Simulation summary

ZrSiTe (P4/nmm) by LDA (VWN) (remark: doubtful) -> density of electronic states g(E) within roughly 0.2 eV on either side of the Fermi level 0.092 states/eV per atom
HfPtSe2Te2 (Pm) by PBE+D3(BJ) -> min. Pt–1NN distance 2.606 Å, largest Pt–ligand distance in the first coordination shell 2.779 Å
MoSi2C3 (P3m1) by GGA-PBE -> density of electronic states g(E) within roughly 0.4 eV on either side of the Fermi level 0.314 states/eV per atom
MgHgSnGeO6 (R3) by DFT-LDA (remark: doubtful) -> reciprocal of the direction-averaged inverse hole effective mass 2.212 mₑ
Zr5C2N3 (R-3m) by LAK -> theoretical bandgap energy 0.00 eV
Mg2ScNbO6 (P4/mmm) by GGA-PBEsol -> density ρ 3.790 g/cm³, average nearest-neighbour interatomic distance 2.065 Å, cell length a 3.936 Å, c-axis length 7.991 Å, average distance from the Mg site to its 12 nearest neighbors 2.809 Å
vacancy-ordered double perovskite Cs2PdI6, cell parameters taken from Rb2PdI6 by GGA-PBEsol -> average nearest-neighbour interatomic distance 2.954 Å, average distance from the Cs site to its 12 nearest neighbors 3.905 Å
SrPbTi2O6 (I-42m), +2% axial strain in the [001] direction by SevenNet-l3i5+D3(BJ) (machine-learned potential) -> strain energy per atom 3.320 meV atom⁻¹, stress along the uniaxial loading direction (positive for tension) 4.295 GPa
ordered RbBr0.5I0.5 (P4/mmm) by GGA-PBEsol -> lowest optical-branch frequency at the BZ center (negative for an imaginary mode) 25.91 cm⁻¹, average high-frequency dielectric constant 2.719
CdZnS2 (P3m1), -3% biaxial strain in the (11-20) plane, other dimensions held by Stillinger-Weber (force field) (remark: without LO-TO splitting) -> highest optical phonon frequency at Γ 497 cm⁻¹
GaAl2As3 (P3m1), -2% biaxial strain parallel to (11-20) by GFN1-xTB (tight binding) -> strain energy per atom 6.551 meV atom⁻¹, average in-plane normal stress (+ tensile, − compressive) -2.356 GPa
Pb2TiHfO6 (Pmm2) by optB88-vdW (remark: doubtful) -> CBM effective mass 1.06 mₑ
layered Li2MnO3 (C2/m), +1.5% biaxial strain in the (001) plane by DFT-LDA (remark: doubtful) -> CBM effective mass 3.48 mₑ
Ca2NiWO6 (Fm-3m), on the lattice of Sr2NiWO6 by GGA-PBEsol -> largest on-site spin moment 1.579 μB; vs measured: unstrained Ca2NiWO6 (P21/c): ordered moment 1.94 μB (for Ni, 10 K, neutron powder diffraction)
TaMoS2Se2 (P3m1), under an applied pressure of 4.5 GPa by PBE+D3(BJ) -> change in cell volume -6.641 %
c-HfO2 by DFT-LDA -> volume per atom 10.3 Å³ per atom; vs measured: volume 11.15 Å³/atom (diffraction)
Bi (P4/nmm) by GGA-PBEsol -> cell length a 4.547 Å, c-axis length 3.229 Å, density ρ 10.40 g/cm³, average nearest-neighbour interatomic distance 3.227 Å; vs measured: Bi (native bismuth, R-3m): density 9.8 g/cm³
BaSrRu2O6 (Imm2), -2.4% biaxial strain parallel to (001) by MACE-MPA-0 (machine-learned potential) -> strain energy per atom 11.65 meV atom⁻¹, average in-plane normal stress (+ tensile, − compressive) -6.155 GPa
MnVO3 (R3c) by SevenNet-l3i5 (machine-learned potential) -> volume per atom 10.8 Å³ per atom
PbGe3 (P-4m2), cell parameters taken from SnGe3 by GGA-PBE -> average nearest-neighbour interatomic distance 2.554 Å, average distance from the Pb site to its 4 nearest neighbors 2.689 Å
cubic perovskite PbSnO3, +2% axial strain in the [001] direction by vdW-DF-C09 -> CBM effective mass 0.22 mₑ
SnC (P6_3mc) by HSE06@PBE -> theoretical bandgap energy 1.60 eV
Sr2TiZrO6 (P4/mmm) by HSE06 hybrid DFT -> theoretical bandgap energy 3.26 eV
YbH2 (Pnma), -1% axial strain in the [100] direction by GGA-PBEsol (remark: without LO-TO splitting) -> highest optical phonon frequency at Γ 1235 cm⁻¹
rhombohedral BiAlO3 (R3c) by AM05 -> reciprocal of the direction-averaged inverse hole effective mass 1.614 mₑ
Sn3GeO8 (P2) by MACE-MPA-0 (machine-learned potential) -> volume per atom 11.6 Å³ per atom
cubic LaAlO3, uniaxial strain ∥ [110]: +3%, transverse dimensions constant by r²SCAN+D3(BJ) -> theoretical bandgap energy 3.76 eV; vs measured: unstrained LaAlO3 (perovskite, R-3c): band gap 5.6 eV
MgGeO3 (R32), +1.6% biaxial strain parallel to (11-20) by GGA-PBE -> strain energy per atom 4.811 meV atom⁻¹, average in-plane normal stress (+ tensile, − compressive) 4.998 GPa
AuAlTe2 (P-3m1) by LAK -> volume per atom 26.0 Å³ per atom
zinc-blende SiGe (F-43m) by r2SCAN meta-GGA -> density ρ 3.926 g/cm³, average nearest-neighbour interatomic distance 2.401 Å, cell length a 5.544 Å, average distance from the Ge site to its 4 nearest neighbors 2.401 Å
Ba2AlTaO6 (P4/mmm) by GGA-PBE -> static k value 53.5
TaNbO5 (P2/m), strained +2.25% in shear between [010] and [100] by PET-MAD-S 1.6 (machine-learned potential) -> strain energy per atom -1.292 meV atom⁻¹, shear component of the stress tensor 1.205 GPa